- K4NiAu6Ge2 (R-3m): GGA-PBE maximum spin magnetic moment on a single atom 0.000 μ_B
- L12-ordered Fe₃Pd: GGA-PBEsol average volume per atom 12.4 Å³/atom; vs experiment: volume = 13.91 Å³/atom (diffraction)
- BiGe₂LiO₆ (P4/mmm), pressure: 6 GPa: GGA-PBE lowest q = 0 optical phonon frequency ν_opt (minus sign if imaginary) -223.8 cm-1
- PrYCo2Si2 (P63/mmc): GGA-PBE average volume per atom 18.9 Å³/atom
- GeHf₂O₆ (C222), pressure: 0.5 GPa: GGA-PBEsol average volume per atom 21.5 Å³/atom
- NiPt (Pm-3m), at 1.5 GPa: GGA-PBEsol lattice constant a 2.937 Å, density 16.64 g/cm3, mean NN distance 2.543 Å
- LuAgV4O12 (P-1), +1% biaxial strain in the (001) plane: PBE0 computed min. direct gap 3.592 eV
- Sr2RuSnO6 (I4/m), +0.5% uniaxial strain along [001]: GGA-PBEsol net spin moment 0.20 μB/atom
- MgZnO2 (P-4m2), -3% biaxial strain in the (001) plane: rigid-ion Morse (force field) average volume per atom 11.7 Å³/atom
- LaSb (lanthanum antimonide) (I4/mmm), in the unit cell of NdSb: GGA-PBE density of states within about 0.4 eV of the Fermi energy 0.208 states/eV per atom
- Ta2O5 (Pmmn), -1.5% uniaxial strain along [010]: GGA-PBE distance from oxygen to the furthest atom in its first coordination sphere 2.190 Å, avg. transverse strain ε_T 0.519 %
- CdCoO3 (P4/mmm), at 8 GPa: PBE+U density of states within about 0.2 eV of the Fermi energy 0.481 states/eV per atom, degree of spin polarisation around E_F -65.82 %, maximum spin magnetic moment on a single atom 1.911 μ_B
- CdHgS₄Zn₂ (Cm), (100) in-plane biaxial strain of -3%, no out-of-plane cell relaxation: GGA-PBE average electron effective mass 0.13 m0
- NaFeO₂ (sodium ferrite) (C2/m), -1% (100) biaxial strain: SCAN maximum spin magnetic moment on a single atom 4.077 μ_B; vs experiment: unstrained NaFeO2 (β, Pna21): ordered moment = 4.2 μB (for Fe, 290 K)
- Be₅Sc (P6/mmm), -1% (0001) biaxial strain: r²SCAN average volume per atom 10.3 Å³/atom
- ZrMoRu2N2 (P4mm), at 6 GPa: MACE-MPA-0 (machine-learned potential) (remark: doubtful: it relaxed to a cell whose proportions differ from the given one's by over 8%) average volume per atom 12.6 Å³/atom
- InP (indium(III) phosphide) (P6₃/mmc): GFN1-xTB (tight binding) average volume per atom 20.6 Å³/atom; vs experiment: InP (F-43m): volume = 25.27 Å³/atom (diffraction)
- SiGe (Cm): GGA-PBE (remark: doubtful) average electron effective mass 0.27 m0
- Cd2STe (P4/mmm): r²SCAN density of states within about 0.2 eV of the Fermi energy 0.133 states/eV per atom
- defect chalcopyrite cadmium thiogallate: GGA-PBE lattice constant a 5.642 Å, lattice constant c 10.43 Å, density 3.802 g/cm3, mean NN distance 2.359 Å; vs experiment: a = 5.577, c = 10.08 Å (defect chalcopyrite, 298 K), density = 4.03 g/cm³ (defect chalcopyrite)
- spinel ZnGa2O4 (Fd-3m), +1% uniaxial strain along [111]: GFN1-xTB (tight binding) average volume per atom 11.7 Å³/atom
- CdGeZn (P6̄m2), pressure: 8 GPa: GGA-PBEsol density of states within about 0.2 eV of the Fermi energy 0.357 states/eV per atom
- Co₂P (dicobalt phosphide) (Fm3̄m), +1.5% (001) biaxial strain: LDA (remark: without LO-TO splitting) highest Γ-point phonon frequency 427 cm-1
- CuInC2O6 (R-3): r²SCAN computed min. direct gap 0.656 eV